crystal, space group, case, experimental value, functional, remark, result
ordered Sn0.5Ge0.5S, -, two-dimensional structure, -, GGA-PBE, -, ionization energy 4.9 eV
δ-MoN, P63mc, "W substituting for Mo (site 2 of 2), 1 in 16", -, GGA-PBEsol, -, lattice constant a 5.683 Å; lattice constant c 5.626 Å; mean distance from the doped site to its 6 nearest neighbours 2.149 Å; change in volume per atom 0.075 %
HfSSe, "P3m1, #156", "two-dimensional structure, 1 layer thick", -, DFT-LDA, -, computed smallest direct gap 1.444 eV
bcc Ta, -, -, volume 18.01 Å³/atom (diffraction), spline MEAM (force field), -, volume 18 Å³ per atom
In2GaPAs2, Cm, -, -, GGA-PBEsol, -, shortest distance between two atoms 2.355 Å
ordered W0.5Mo0.5S2, "Pmmn, #59", "two-dimensional structure, 1 layer thick", -, DFT-LDA, -, electron affinity 4.3 eV
akimotoite (MgSiO3), R-3, -, volume 8.75 Å³/atom (diffraction), r2SCAN meta-GGA, -, volume 9 Å³ per atom
CdHg2Zn3Te6, "P3m1, #156", "neutral Cd-on-Hg antisite (Cd_Hg) (site 2 of 2), 36-atom host supercell, chemical potentials taken from the elemental phases", -, MACE-MPA-0 (machine-learned potential), -, formation energy -0.6 eV
B2NP, -, "(11-20) thin film, thickness ≈ 7 Å, indices referred to the ordered cell, Sb substituted for the outermost P", -, HSE06@PBE, -, computed smallest direct gap 1.644 eV
ordered In0.8Al0.2N, "C2/m, #12", "(110) surface, 12.1 Å thick film", -, PBEsol+D3, doubtful: it includes the strain energy of another functional's geometry, surface energy 2.4 J/m²
β-ZrSi, "Cmcm, #63", -, "a = 3.764, b = 9.917, c = 3.748 Å (diffraction, on the paper's own axes); ZrSi (B27 orthorhombic, Pnma): density 5.56 g/cm³", GGA-PBEsol, -, lattice constant a 3.731 Å; lattice constant b 9.886 Å; lattice constant c 3.745 Å; density 5.737 g/cm³; mean distance to the nearest neighbour 2.578 Å; shortest distance between two atoms 2.432 Å
TaSSe, "P63mc, #186", -, -, PBE+D3(BJ), doubtful, density of states within about 0.4 eV of the Fermi level 0.628 states/eV per atom
TaC, -, "(001) thin film, ~11 Å thick, outermost Ta replaced by Nb", -, GGA-PBE, -, density of states within about 0.2 eV of the Fermi level 0.327 states/eV per atom
GeSi2N4, "P21/m, #11", -, -, GFN1-xTB (tight binding), -, volume 12 Å³ per atom
MoFePt2Sn2, "R3m, #160", "Pt-site Pb (Pb_Pt) (next to 3 Fe, 1 Mo and 4 Sn), site fraction 1/8", -, SevenNet-l3i5 (machine-learned potential), -, substitution energy 3.2 eV
Al4AsSb3, Cm, "neutral As vacancy, 32-atom cell", -, GGA-PBEsol, "doubtful: the moment doesn't fit the electron count, so bands are partly filled on this k-mesh", net spin moment of the cell 0.663 μB; largest spin moment on one atom 0.039 μB
CuAu-ordered Ga2AsP, P-4m2, -, -, GGA-PBEsol, -, volume 22 Å³ per atom
Bi2Te3, "R-3m, #166", "two-dimensional structure, N = 3 layers", bulk Bi2Te3 (R-3m): smallest direct gap 0.18 eV, HSE06+D3(BJ), -, computed smallest direct gap 0.761 eV
Ge7Si, R3, "neutral Si vacancy, 32-atom cell", -, GGA-PBE, -, density of states within about 0.4 eV of the Fermi level 0.227 states/eV per atom
WMoTeSe3, -, sheet, -, PW91, doubtful: it includes the strain energy of another functional's geometry, energy of mixing from WMoSe4 and WMoTe4 as such sheets 9.116 meV/atom
Rb2FCl, P4/mbm, -, -, HSE06@PBE, -, computed band gap 5.7 eV
AuIn, "P4/mmm, #123", "(110) surface, 10.7 Å thick film", -, r2SCAN meta-GGA, -, density of states within about 0.2 eV of the Fermi level 0.284 states/eV per atom
Hf2ZrCN2, "I4mm, #107", -, -, SevenNet-0 (machine-learned potential), -, shear modulus (Hill average) 115.5 GPa; Young's modulus (Hill average) 298.4 GPa; elastic constant C11 388.2 GPa; elastic constant C12 201.3 GPa; elastic constant C13 126.0 GPa; elastic constant C33 469.6 GPa
Fe2P2S3Se3, "Cm, #8", "two-dimensional structure, 1 layer thick", -, rVV10, -, density of states within about 0.2 eV of the Fermi level 0.621 states/eV per atom; spin polarisation near the Fermi level -38.89 %; largest spin moment on one atom 3.250 μB